With r2SCAN+U+rVV10, we obtain for CrOCl (chromium(III) oxide chloride) (space group Pmmn) (remark: the magnetic order is undecided) a largest site-resolved magnetic moment of 2.46 μB, a magnetization of 0.74 T and a min(E_non-FM) − EFM of 0.1 meV per magnetic atom. With r2SCANh, we obtain for PtSSi (space group Pc) a magnetic moment of 0.00 μB per atom. Calculations on Ba2ZnS3 (space group Cmc21) with HSE yield a calculated band gap of 2.86 eV. In experiments on Ba2ZnS3 (Pnma), the band gap is 3.18 eV (powder, optical absorption spectrum). Calculations on marokite (CaMn2O4) with r2SCAN+U yield a largest site-resolved magnetic moment of 3.30 μB, a magnetization of 0.00 T and a min(E_non-FM) − EFM of -32.6 meV per magnetic atom. Experiment gives it an ordered moment of 3.6 μB (orthorhombic, for Mn, 4.2 K).